First-principles data

ZnSr2O2Br2 [#12] / DD-r2SCANH / computed bandgap 6.5 eV
Ga3PAs2 [#119] / r2SCANh / computed bandgap 1.9 eV
chalcopyrite AgGaS2 [I-42d], -3% biaxial strain in the (110) plane / DFT (r2SCAN) / cell volume per atom 21 Å^3/atom; vs measured: unstrained AgGaS2 (I-42d): volume 21.30 Å³/atom (diffraction)
YLaRbKTe3S [#6] / r2SCAN+rVV10 / cell volume per atom 35 Å^3/atom
Si2Ge3C [#8] / hybrid DFT (HSE06) / cell volume per atom 17 Å^3/atom
bismuth tantalate [#8] / RPA@r2SCAN / formation energy per atom -2.3 eV/atom
LuYNaF7 [#38] / DFT (r2SCAN) (remark: doubtful) / reciprocal of the direction-averaged inverse hole effective mass 3.662 mₑ
HfGeSe [#129] / r2SCAN+rVV10 / cell volume per atom 19 Å^3/atom; vs measured: volume 18.61 Å³/atom (diffraction)
GaAlO2 [R-3m], -2.4% uniaxial strain along [1-100] / PET-MAD-S 1.6 (machine-learned potential) / min. optical phonon freq. at Γ (imag. as negative) 147.5 cm-1
Cs2OsO2Cl4 [C2/m] / DFT-PBEsol / computed direct gap E_g,dir 1.609 eV
MnCu2SiSe4 [#121], with the lattice vectors of Cu2CdSiSe4 / optB88-vdW / largest local magnetic moment (spin contribution) 4.190 Bohr magnetons
CdIn2Te2Se2 [C2] / DFT-PBEsol (remark: without LO-TO splitting) / ω_max(Γ) 195 cm-1